Simulation summary

MnCo4Ga3 in Pmmm, orthorhombic, +2.4% biaxial strain in the (100) plane by PBEsol+DMFT → largest long-lived d-shell local moment in the paramagnetic state 3.413 μ_B, maximum short-time (τ = 0) d-shell moment 3.602 μ_B
Ta7Ni in Pm-3, cubic by SevenNet-0 (machine-learned potential) → atomic volume 17.7 Å^3/atom
B-tantalum pentoxide in C2/c, monoclinic, +2.25% uniaxial strain along [100], other dimensions held by DFT-LDA → theoretical energy gap 2.89 eV [experiment: unstrained Ta2O5 (phase not stated): band gap = 3.9 eV]
B5Al3PSb7 in Pmm2, orthorhombic by DFT (r2SCAN) → lattice parameter along the a axis 3.871 Å, lattice constant b 7.810 Å, c lattice constant 11.21 Å, ρ 4.989 g/cm³, average nearest-neighbor distance 2.309 Å, shortest center-to-vertex distance in the P coordination polyhedron 2.034 Å
rock-salt InSb in Fm-3m, at 1 GPa by DFT (PBEsol) → atomic volume 27.0 Å^3/atom [experiment: InSb (F-43m) at ambient pressure: volume = 33.85 Å³/atom (diffraction)]
CuSnOS in P4/nmm by r2SCAN+rVV10 → ρ 4.848 g/cm³, average nearest-neighbor distance 2.231 Å, lattice parameter along the a axis 3.532 Å, c lattice constant 12.64 Å, average nearest-neighbor distance at the 4-coordinate Sn site 2.164 Å
Sr2BiI in Imma by HISS (remark: doubtful: it includes the strain energy of another functional's geometry) → total-energy difference E − E(ordered R-3m) 36.91 meV/atom
Rh2CoSi in I4/mmm, tetragonal by RPA@PBEsol (remark: doubtful: it includes the strain energy of another functional's geometry) → formation energy from the elements -0.41 eV/atom
WSe2F2 in Cmcm, orthorhombic by r2SCAN+rVV10 (remark: doubtful: two programs disagree under rev-vdW-DF2) → average nearest-neighbor distance 2.019 Å, lattice parameter along the a axis 7.125 Å, lattice constant b 8.167 Å
Sc4SnTe3 in Pm-3m, on the lattice of Sc4GeTe3 by MACE-MPA-0 (machine-learned potential) → isotropic aggregate VP 4.588 km s⁻¹, transverse sound velocity vt of the polycrystalline aggregate 2.591 km s⁻¹, Debye temperature (elastic) 295.6 K
K3NiO2 in P42/mnm, tetragonal, -1% biaxial strain in the (110) plane by DFT (PBEsol) → spin polarization near the Fermi level -98.14 %, highest spin moment of any atom 0.754 μ_B, elastic strain energy 1.095 meV/atom, ⟨σ∥⟩ (tension positive) -0.751 GPa
CoMn3 in P4/nmm, tetragonal by DFT (PBEsol) (remark: doubtful) → atomic volume 10.3 Å^3/atom
Zn5HgSSe5 in R3, rhombohedral by M05-2X → theoretical energy gap 4.48 eV
RbK4AgAs2 in R-3m by LAK → me* 0.22 mₑ
LaTiNi2Ge2 in P-3m1 by SCAN (remark: doubtful: it includes the strain energy of another functional's geometry) → formation energy from the elements -0.84 eV/atom
C24H12Cl4N4O2S8 in P-1, triclinic, at 1 GPa by vdW-DF → density of states within about 0.4 eV of the Fermi energy 0.077 states/eV per atom